Simulation summary

crystal & symmetry & system & functional & remark & result & experiment \\
\hline
La3ScO6 & Cm & - & r²SCAN+rVV10 & - & CBM effective mass 3.14 m_0 & - \\
Sn2CGe & Cm & - & DFT-PBEsol & - & DOS near EF (about ±0.2 eV) 0.079 states/eV per atom & - \\
Sn3N4 & P31c & - & PET-OMAD-S (machine-learned potential) & - & frequency of the lowest Γ-point optical mode (negative values denote imaginary frequencies) 60.43 cm⁻¹ & - \\
NiCl2 & - & 2D form & DFT-PBEsol & - & valence band maximum below the vacuum level 6.3 eV & - \\
PbBe4SSe4 & Imm2 & - & r²SCANh & - & calculated min. direct gap 1.666 eV & - \\
LiPtAuGa & F-43m & - & DFT (LDA) & - & formation energy per atom -0.5 eV/atom & - \\
KYS2 & R-3m & +1.5% uniaxial strain along [11-20], other dimensions held & LAK & doubtful & CBM effective mass 0.60 m_0 & - \\
Re3Ir & I4/mmm & +2% biaxial strain in the (001) plane & DFT-PBE & - & DOS near EF (about ±0.2 eV) 0.819 states/eV per atom; Fermi-surface average of vF 5.311 10⁵ m/s; energy relative to the unstrained structure 20.81 meV/atom; avg. in-plane stress (+ = tension) 10.69 GPa & - \\
spinel CdAl2O4 & - & - & DFT-PBEsol & doubtful: it includes the strain energy of another functional's geometry & formation energy per atom -2.5 eV/atom & formation enthalpy = -1917 kJ/mol (298 K, Kubaschewski's thermochemical tables) \\
MgNbMo2 & P2/m & - & DFT-PBEsol & - & DOS near EF (about ±0.2 eV) 0.736 states/eV per atom; Fermi-surface average of vF 4.019 10⁵ m/s & - \\
TiSiC2 & R3m & -0.8% uniaxial strain along [11-20] & HSE06+D3(BJ) & - & calculated min. direct gap 2.203 eV & - \\
GeHfO4 & P2_1/m & - & DFT-PBEsol & - & formation energy per atom -2.6 eV/atom & - \\
ZrHf2S4Se2 & P3m1 & - & PBE0 & - & calculated min. direct gap 2.720 eV & - \\
CoPt2NiAl4 & Amm2 & - & DFT (r2SCAN) & - & calculated bandgap 0.0 eV & - \\
PbSb & P-6m2 & - & DFT (LDA) & - & V/N 27 Å^3/atom & - \\
β-TiPt & - & - & MEAM (force field) & without LO-TO splitting & highest phonon wavenumber at q = 0 (without LO–TO splitting) 262 cm⁻¹ & - \\